{"formula": "orthorhombic Fe5Al3", "sg": "Cmmm", "xc": "PET-OMat-S (machine-learned potential)", "bulk modulus B_0 [GPa]": 138}
{"formula": "cubic Np3Se4", "sg": "I-43d", "xc": "PBEsol", "lattice constant a [Å]": 8.545, "crystallographic density D_x [g/cm3]": 10.93, "mean nearest-neighbour distance [Å]": 2.891, "minimum first-shell distance around Se [Å]": 2.891, "longest Se bond length in the first coordination shell [Å]": 3.245, "measured": "a = 8.83 Å (Th3P4 type)"}
{"formula": "cubic Ca3CoO", "sg": "Pm-3m", "case": "parallel spins", "xc": "LDA", "computed bandgap [eV]": 0.00}
{"formula": "hexagonal LiYbCd", "sg": "P-6m2", "xc": "PBEsol", "volume [Å^3/atom]": 24.1}
{"formula": "monoclinic C8H4N2S2", "sg": "P2_1/c", "case": "pressure: 6 GPa", "xc": "SG4", "remark": "doubtful", "m_e* [mₑ]": 3.69}
{"formula": "monoclinic Li5AsO5", "sg": "C2/m", "xc": "r2SCANh", "computed bandgap [eV]": 4.49}
{"formula": "tetragonal CuPS3", "sg": "P4_2/mnm", "xc": "N12-SX", "computed bandgap [eV]": 2.39, "measured": "band gap = 2.2 eV (298 K, UV-vis diffuse reflectance)"}
{"formula": "monoclinic C5FeO5", "sg": "C2/c", "case": "pressure: 2 GPa", "xc": "r2SCAN0", "computed minimum direct band gap [eV]": 5.759}
{"formula": "orthorhombic ordered NbSn1.5Ge0.5", "sg": "Fdd2", "case": "uniaxial ε_[001] = +2.4%, ε_⊥ = 0", "xc": "HSE06", "density of states within about 0.4 eV of the Fermi energy [states/eV per atom]": 0.425}
{"formula": "tetragonal TaNb2Mo3", "sg": "I4/mmm", "case": "ordered, space group I4/mmm, 67% unlike pairs", "xc": "HSE06", "remark": "doubtful: it includes the strain energy of another functional's geometry", "ΔE_f [eV atom⁻¹]": -0.16}
{"formula": "tetragonal BaCdPt", "sg": "P4/nmm", "xc": "SOGGA", "G_VRH [GPa]": 18.83, "isotropic Young's modulus in the Voigt–Reuss–Hill (VRH) scheme [GPa]": 50.27, "elastic constant C11 [GPa]": 74.16, "elastic constant C12 [GPa]": 31.22, "elastic constant C13 [GPa]": 44.11, "elastic constant C33 [GPa]": 69.87}
{"formula": "rhombohedral NaScAg2Cl6", "sg": "R3", "case": "pressure: 3 GPa", "xc": "r²SCAN", "remark": "doubtful: two programs disagree under PBEsol", "orientationally averaged effective hole mass (harmonic average) [mₑ]": 3.306}
{"formula": "tetragonal Co2PdFe4", "sg": "I4mm", "case": "-1.6% isotropic strain within the (110) plane", "xc": "EAM (force field)", "volume [Å^3/atom]": 11.6}
{"formula": "tetragonal ordered In0.2Sc0.8N", "sg": "I4/m", "xc": "r²SCAN", "elastic constant C13 [GPa]": 122.9, "elastic constant C33 [GPa]": 374.1, "elastic constant C44 [GPa]": 163.2, "Poisson's ratio (Hill)": 0.214, "longitudinal wave velocity of the polycrystalline aggregate [km/s]": 8.792, "v_t (polycrystal) [km/s]": 5.302}
{"formula": "tetragonal Hf4CP", "sg": "I4_1md", "xc": "HSE06", "density of states within about 0.4 eV of the Fermi energy [states/eV per atom]": 0.365}
{"formula": "orthorhombic Ti2MoGe6", "sg": "C222", "case": "-1% isotropic strain within the (001) plane", "xc": "r²SCAN", "density of states within about 0.2 eV of the Fermi energy [states/eV per atom]": 0.312, "strain-induced change in total energy [meV/atom]": 3.129, "average in-plane stress (tensile positive) [GPa]": -3.378}
{"formula": "cubic Sr2VPtO6", "sg": "Fm-3m", "xc": "PET-OMAD-S (machine-learned potential)", "bulk modulus B_0 [GPa]": 171}
{"formula": "Fe7Mo6", "sg": "R-3m", "xc": "r²SCAN", "remark": "doubtful: it includes the strain energy of another functional's geometry", "ΔE_f [eV atom⁻¹]": 0.19}
{"formula": "orthorhombic SnBe3S3Se", "sg": "Pmm2", "xc": "mBEEF", "orientationally averaged effective hole mass (harmonic average) [mₑ]": 0.531}
{"formula": "tetragonal Hf5Os4Co", "sg": "P4/mmm", "case": "+1.5% isotropic strain within the (001) plane", "xc": "PBEsol+DMFT", "maximum long-time d-shell magnetic moment in the paramagnetic phase [Bohr magnetons]": 0.419, "largest unscreened (instantaneous) d-shell local moment [Bohr magnetons]": 1.492, "quasiparticle mass renormalisation": 1.284}
{"formula": "monoclinic Cd6S2Se3Te", "sg": "Cm", "case": "+0.8% isotropic strain within the (001) plane", "xc": "Stillinger-Weber (force field)", "strain-induced change in total energy [meV/atom]": 1.099, "average in-plane stress (tensile positive) [GPa]": 0.796}
{"formula": "tetragonal CaMgPb2P4", "sg": "I-42m", "xc": "SCAN+rVV10", "remark": "doubtful: it includes the strain energy of another functional's geometry", "ΔE relative to the I-4 configuration [meV/atom]": 25.35}
{"formula": "rhombohedral ordered Sn0.5Si0.5O2", "sg": "R3m", "xc": "PBEsol", "orientationally averaged effective hole mass (harmonic average) [mₑ]": 3.123}
{"formula": "Mn2CuCoSe4", "sg": "P-42m", "xc": "PBEsol", "remark": "doubtful", "volume [Å^3/atom]": 21.1}